Benchmark for rhombohedral perovskite LaCrO3

### Thermal expansion at 300 K
| source | value | notes |
|---|---|---|
| measured | 9.5 10⁻⁶/K | rhombohedral, ceramic, above the 240-290 C phase transition |
| measured | 9.2 10⁻⁶/K | rhombohedral |
| r2SCAN+U | 7.7 10⁻⁶/K | calculated |

### Lattice constant a
| source | value | notes |
|---|---|---|
| measured | 5.53 Å | diffraction |
| DFT-PBEsol | 5.478 Å | calculated |
| DFT-PBE | 5.558 Å | calculated |
| DFT (r2SCAN) | 5.534 Å | calculated |

### Lattice constant c
| source | value | notes |
|---|---|---|
| measured | 13.354 Å | diffraction |
| DFT-PBEsol | 13.12 Å | calculated |
| DFT-PBE | 13.31 Å | calculated |
| DFT (r2SCAN) | 13.28 Å | calculated |

### Volume
| source | value | notes |
|---|---|---|
| measured | 11.79 Å³/atom | diffraction |
| CHGNet 0.3.0 (machine-learned potential) | 12.27 Å³/atom | calculated |
| r2SCAN+U | 11.76 Å³/atom | calculated |
| PET-OMat-S (machine-learned potential) | 12.22 Å³/atom | calculated |
| SevenNet-0 (machine-learned potential) | 12.23 Å³/atom | calculated |
| MACE-MPA-0 (machine-learned potential) | 12.28 Å³/atom | calculated |
| DFT-PBEsol | 11.37 Å³/atom | calculated |
| DFT-PBE | 11.84 Å³/atom | calculated |
| DFT (r2SCAN) | 11.71 Å³/atom | calculated |
| r2SCAN+U+rVV10 | 11.65 Å³/atom | calculated |